Simulation summary

trigonal ordered PbS$_{0.5}$Se$_{0.5}$ (P3m1); PBEsol; minimum optical phonon frequency ω$_{min}$ at the Γ point (imaginary modes negative) 32.79 1/cm
rhombohedral ordered Sc$_{0.5}$Ga$_{0.5}$N (R-3m), at 8 GPa; PBEsol; minimum optical phonon frequency ω$_{min}$ at the Γ point (imaginary modes negative) 153.1 1/cm; κ$_l$,avg (300 K) 15.41 W/(m K); lattice contribution to the thermal conductivity normal to the c axis at 300 K 16.54 W/(m K); c-axis component of the lattice thermal conductivity tensor at 300 K 13.14 W/(m K); average lattice thermal conductivity of the isotopically pure crystal at 300 K 15.54 W/(m K)
rhombohedral ordered Ga$_{0.5}$Al$_{0.5}$N (R-3m), on the lattice of ScAlN2; GLLB-SC; calculated smallest direct gap 3.762 eV
tetragonal CsZnPS$_4$ (I-4); PBEsol; heat of formation -0.61 eV atom⁻¹
aluminium antimonide, -3% uniaxial strain along [110]; PBEsol on HSE06 bands + spin-orbit coupling; electron mobility (directional average, 300 K) 405.0 cm²/(V s); μ$_e$ along the stress axis at 300 K 330.5 cm²/(V s); μ$_n$ (⊥ stress, avg., 300 K) 442.2 cm²/(V s); isotropically averaged hole mobility (T = 300 K) 1056 cm²/(V s); μ$_h$ along the stress axis at 300 K 2020 cm²/(V s); average hole mobility perpendicular to the stress at 300 K 574.3 cm²/(V s) [expt.: unstrained AlSb (F-43m): electron mobility = 200 cm²/(V s) (298 K); unstrained AlSb (ZnS type, F-43m): hole mobility = 420 cm²/(V s)]
zinc-blende tantalum(III) nitride; PBE; heat of formation -0.65 eV atom⁻¹ [expt.: TaN (phase not stated): formation enthalpy = -58.2 kcal/mol (298 K)]
rhombohedral GaBP$_2$ (R3m); PBEsol on HSE06 bands + spin-orbit coupling; μ$_h$,ab (300 K) 724.0 cm²/(V s); 300 K hole mobility along the crystallographic c axis 252.2 cm²/(V s); μ$_h$ along the stress axis at 300 K 724.0 cm²/(V s); average hole mobility perpendicular to the stress at 300 K 488.1 cm²/(V s)
rhombohedral calcium carbodiimide (R-3m); HSE06@PBE; calculated band-gap energy 4.80 eV
zinc-blende aluminum monophosphide, -3% biaxial strain in the (001) plane; PBEsol; bulk modulus B$_0$ 98 GPa [expt.: unstrained AlP (F-43m): bulk modulus = 95 GPa]
cubic Li$_2$CuSb (F-43m), +1% uniaxial strain along [111]; PBE0; calculated smallest direct gap 2.186 eV
wurtzite AlN (P63mc), +2% biaxial strain in the (0001) plane; r2SCAN; electron effective mass m* 0.30 m₀
cubic Sc$_4$NiPd$_3$Sb$_4$ (P-43m); PET-OMAD-S (machine-learned potential); G$_{Hill}$ 48.89 GPa; Young's modulus E in the Hill approximation 126.7 GPa; max. Γ phonon freq. (computed cell) 238.6 1/cm; formation energy referenced to the F-43m phases of ScNiSb and ScPdSb 4.267 meV atom⁻¹; Poisson's ratio (Voigt–Reuss–Hill average) 0.296; aggregate compressional wave velocity V$_P$ 4.850 km/s
trigonal BeHgS$_2$ (P3m1); PBEsol; calculated band-gap energy 0.76 eV
tetragonal ScAlAs$_2$ (P-4m2); PET-MAD-S 1.6 (machine-learned potential) (remark: doubtful); κ$_l$,avg (300 K) 9.900 W/(m K); lattice contribution to the thermal conductivity normal to the c axis at 300 K 12.26 W/(m K); c-axis component of the lattice thermal conductivity tensor at 300 K 5.176 W/(m K); average lattice thermal conductivity of the isotopically pure crystal at 300 K 9.900 W/(m K)
Pt (Fm-3m), at 5 GPa; GFN1-xTB (tight binding); volume 16.9 Å^3/atom [expt.: Pt (Fm-3m) at ambient pressure: volume = 15.08 Å³/atom (diffraction)]
tetragonal TiMoC (I-4m2); PET-OMAD-S (machine-learned potential); heat of formation -0.44 eV atom⁻¹
cubic NbTiMo$_2$ (Fm-3m); PET-OMAD-S (machine-learned potential) (remark: without LO-TO splitting); highest-frequency Γ mode without LO–TO splitting 273 1/cm
tetragonal ordered AlP$_{0.5}$As$_{0.5}$ (P-4m2), +1.5% biaxial strain in the (001) plane; PBEsol; isotropic aggregate V$_S$ 3.744 km/s; Θ$_D$ (elastic) 442.8 K
tetragonal CaCuO$_2$ (P4/mmm), at 20 GPa; PET-OMAD-S (machine-learned potential); volume 10.1 Å^3/atom
ZnHgSe2 (P-4m2); PBEsol; isotropic aggregate V$_S$ 1.686 km/s; Θ$_D$ (elastic) 191.6 K
tetragonal NbTaMo (I4mm); RPBE; heat of formation -0.12 eV atom⁻¹
zinc-blende Si$_{0.5}$Ge$_{0.5}$, +1% biaxial strain in the (001) plane; HSE06; calculated smallest direct gap 2.404 eV
macedonite (lead(II) titanate), at 5 GPa; PBE; direction-averaged hole mass m$_h$ (harmonic mean) 0.474 m₀
tetragonal NbMo$_2$ (I4/mmm); r2SCAN; bulk modulus B$_0$ 240 GPa